Calculated properties

| formula | space group | functional | remark | mean atomic volume [Å³ per atom] | expt. |
|---|---|---|---|---|---|
| ordered MgS0.5Se0.5 | I-42d | HSE | - | 24.5 | - |
| rock-salt lead polonide | - | r²SCAN | - | 37.0 | volume 35.77 Å³/atom (diffraction) |
| ordered In0.25Ga0.75P0.5Sb0.5 | C2 | PET-OMAD-S (machine-learned potential) | - | 25.1 | - |
| Rb2KAs | P63/mmc | SevenNet-0 (machine-learned potential) | - | 42.4 | - |
| ErPd2Sn | Fm-3m | SevenNet-l3i5 (machine-learned potential) | - | 19.3 | volume 18.67 Å³/atom (diffraction) |
| NiSi2Ti | P4/nmm | PET-OMat-S (machine-learned potential) | - | 13.4 | - |
| C3HfZr2 | P-3m1 | r2SCAN+rVV10+SOC | - | 12.8 | - |
| ordered Sr2SnSb1.5P0.5 | Cm | HSE | - | 33.3 | - |
| MnPd | P4/mmm | SevenNet-l3i5 (machine-learned potential) | not the ground state | 15.3 | volume 14.84 Å³/atom (diffraction) |
| Ag2Al2Sr | P4/nmm | r²SCAN | - | 22.0 | - |
| SrNi2Ge | R-3m | GGA-PBEsol | - | 18.6 | - |
| AuBaNiP | P4/nmm | GGA-PBEsol | - | 20.9 | - |